- Tl2BaF8 (C2/m): r2SCAN formation enthalpy -2.66 eV per atom
- Y3Mn5Ni10 (P6mm): r2SCAN+rVV10 formation enthalpy -0.20 eV per atom
- Li3FeH5 (Imm2): r2SCAN formation enthalpy -0.31 eV per atom
- Os2MnSn (Fm-3m): r2SCAN formation enthalpy 0.15 eV per atom
- CsLi2W3O9 (P6/mmm): r2SCAN formation enthalpy -2.26 eV per atom
- Rb4CoS4 (P-421c): r2SCAN formation enthalpy -0.95 eV per atom
- thiospinel CuZr2S4: r2SCAN+rVV10 formation enthalpy -1.55 eV per atom
- PbFCl-type CaHCl: HSE06 formation enthalpy -1.62 eV per atom [lab value: formation enthalpy -1.742 eV per atom (at 298 K)]
- NiPtAl4 (P4/mmm): r2SCAN formation enthalpy -0.70 eV per atom
- ZrCo2Be (R-3m): PBE formation enthalpy -0.17 eV per atom
- Ti2MoB6 (P6/mmm): PBE formation enthalpy -0.82 eV per atom
- B2O2S (R3): PBE formation enthalpy -1.72 eV per atom
- NaSi2As2 (C2/m): r2SCAN formation enthalpy -0.30 eV per atom
- KNaCaSn (P4/nmm): r2SCAN formation enthalpy -0.40 eV per atom
- OsO2 (Pmn21): r2SCAN formation enthalpy -0.96 eV per atom [lab value: OsO2 (P42/mnm): formation enthalpy -295.8 kJ/mol (298.15 K, solid-electrolyte emf with DSC heat capacity)]
- CrRuSbO6 (P42nm): r2SCAN+U formation enthalpy -1.75 eV per atom
- LiPaO3 (P63/mmc): r2SCAN formation enthalpy -3.37 eV per atom
- RbAg2VSe4 (Pma2): r2SCAN+rVV10 formation enthalpy -0.67 eV per atom
- PaRu2Si2 (I4/mmm): r2SCAN formation enthalpy -0.89 eV per atom
- Nb4ReRu3 (Im-3m): PBE formation enthalpy -0.20 eV per atom
- LaCoO3 (Pnma): r2SCAN formation enthalpy -2.55 eV per atom [lab value: LaCoO3 (R-3c): formation enthalpy -1232 kJ/mol, or -2.554 eV/atom (powder, 298.15 K, acid solution calorimetry)]
- LiDy4CoO8 (C2/m): r2SCAN+U formation enthalpy -3.25 eV per atom
- ZrV2H2 (I-4): PBE formation enthalpy -0.28 eV per atom
- Sr3Al2W2O12 (P-4m2): r2SCAN formation enthalpy -3.00 eV per atom
- K2PbNi2(CN)4 (Fmm2), spin-unpolarized: r2SCAN formation enthalpy -0.13 eV per atom
- KTiTaO5 (P21/m): r2SCAN formation enthalpy -3.05 eV per atom
- orthorhombic MnCoSi (Pnma): r2SCAN+rVV10 formation enthalpy -0.48 eV per atom
- AlCrO3 (R32): r2SCAN+rVV10 formation enthalpy -2.90 eV per atom
- Nb2N3 (Pnma): r2SCAN formation enthalpy -1.13 eV per atom
- KGe3NbO9 (P-6c2): r2SCAN+rVV10 formation enthalpy -2.17 eV per atom
- Rb2Fe4O7 (C2/m): r2SCAN+U formation enthalpy -1.66 eV per atom
- K2TiAt6 (P4/mnc): r2SCAN+rVV10 formation enthalpy -0.98 eV per atom